crystal	space group	system	theory	remark	formation energy [eV/atom]	experimental value
trigonal Al2In2NPSb2	#156	(2,2) superlattice	MACE-MPA-0 (machine-learned potential)	-	-0.12	-
WGe2	I4/mmm	-	LDA	-	-0.03	-
orthorhombic Ge2Si2TiV	#22	(1,1) superlattice	PBE	-	-0.37	-
cubic SrHfO3	Pm-3m	-	PBEsol	-	-3.47	SrHfO3 (Pnma): formation enthalpy = -1784 kJ/mol (298 K, Kubaschewski's thermochemical tables)
hexagonal CTa	#186	-	WC	doubtful: it includes the strain energy of another functional's geometry	-0.11	CTa (Fm-3m): formation enthalpy = -146.4 kJ/mol (single crystal, 298 K)
trigonal ordered Mg0.5Cd0.5Se	#156	-	PBE	-	-0.94	-
rhombohedral ordered NbMo1.5W1.5	#166	(2,2) superlattice	PBEsol	-	-0.07	-
S2V	-	2D form	PET-OMat-S (machine-learned potential)	doubtful: it includes the strain energy of another functional's geometry	-0.89	-
monoclinic CoGe2NiPd2Si2	#6	(2,2) superlattice	r2SCAN	doubtful: it includes the strain energy of another functional's geometry	-0.32	-
monoclinic GeMgO3	#8	-	r2SCAN	doubtful: it includes the strain energy of another functional's geometry	-2.16	GeMgO3 (phase not stated): formation enthalpy = -1208.3 kJ/mol, or -2.5046 eV/atom (298 K)
monoclinic ordered Rb0.5Na0.5HO	#6	-	PBEsol	-	-1.31	-
tetragonal BrCl2CsSn	#123	-	RPBE	doubtful: it includes the strain energy of another functional's geometry	-1.62	-
tetragonal GeSiW	#107	-	r2SCAN	doubtful: it includes the strain energy of another functional's geometry	-0.07	-
orthorhombic InK2O2Se2Tl	#25	(2,2) superlattice	PBE+D3(BJ)	-	-0.91	-
SnPbSTe	Pm	1 + 1 superlattice	r2SCAN	doubtful: it includes the strain energy of another functional's geometry	-0.41	-
monoclinic GePdPtSi	#6	(1,1) superlattice	PBEsol	doubtful: it includes the strain energy of another functional's geometry	-0.55	-
triclinic B4CoFePdPt	#1	(2,2) superlattice	SevenNet-0 (machine-learned potential)	doubtful: it relaxed to a cell whose proportions differ from the given one's by over 8%	-0.26	-
monoclinic Hf5Nb	#8	-	PET-OMAD-S (machine-learned potential)	-	0.07	-
Sn3Ge	P-4m2	-	PBE	doubtful: it includes the strain energy of another functional's geometry	0.05	-
monoclinic ordered Pb2CSi0.5Ge0.5	#6	(2,2) superlattice	optB88-vdW	doubtful: it includes the strain energy of another functional's geometry	1.07	-
Co4NiCu3	P2	-	r2SCAN	doubtful: it includes the strain energy of another functional's geometry	0.11	-
tetragonal ordered Si0.5Ge0.5C3	#115	(1,1) superlattice	PET-MAD-S 1.6 (machine-learned potential)	-	0.62	-
orthorhombic ordered In0.5Ga0.25Al0.25Sb0.5As0.5	#25	(2,2) superlattice	PET-MAD-S 1.6 (machine-learned potential)	-	-0.31	-
monoclinic AlO3Sc	#8	-	MACE-MPA-0 (machine-learned potential)	-	-3.30	-
rhombohedral ordered Na0.5Li0.5Ta0.5Nb0.5O3	#146	(2,2) superlattice	PBEsol	-	-2.68	-
rhombohedral FeNi6Pt	#166	(2,2) superlattice	PBE	-	-0.07	-
triclinic ordered Hf0.25Zr0.25Ti0.5Si	#2	(2,2) superlattice	r2SCAN	-	-0.83	-
tetragonal BaNi2P2	#139	-	MACE-MPA-0 (machine-learned potential)	-	-0.80	-
hexagonal MoNbS4	#187	-	r2SCAN	doubtful: it includes the strain energy of another functional's geometry	-1.09	-
tetragonal ordered ScTa0.5Nb0.5Ru2	#129	(2,2) superlattice	SevenNet-l3i5 (machine-learned potential)	-	-0.58	-
monoclinic ordered Ge0.5Sn0.5O2	#11	-	MACE-MPA-0 (machine-learned potential)	doubtful	-1.71	-
rhombohedral Mg3S4Se2Zn3	#146	(1,1) superlattice	PET-MAD-S 1.6 (machine-learned potential)	-	-1.29	-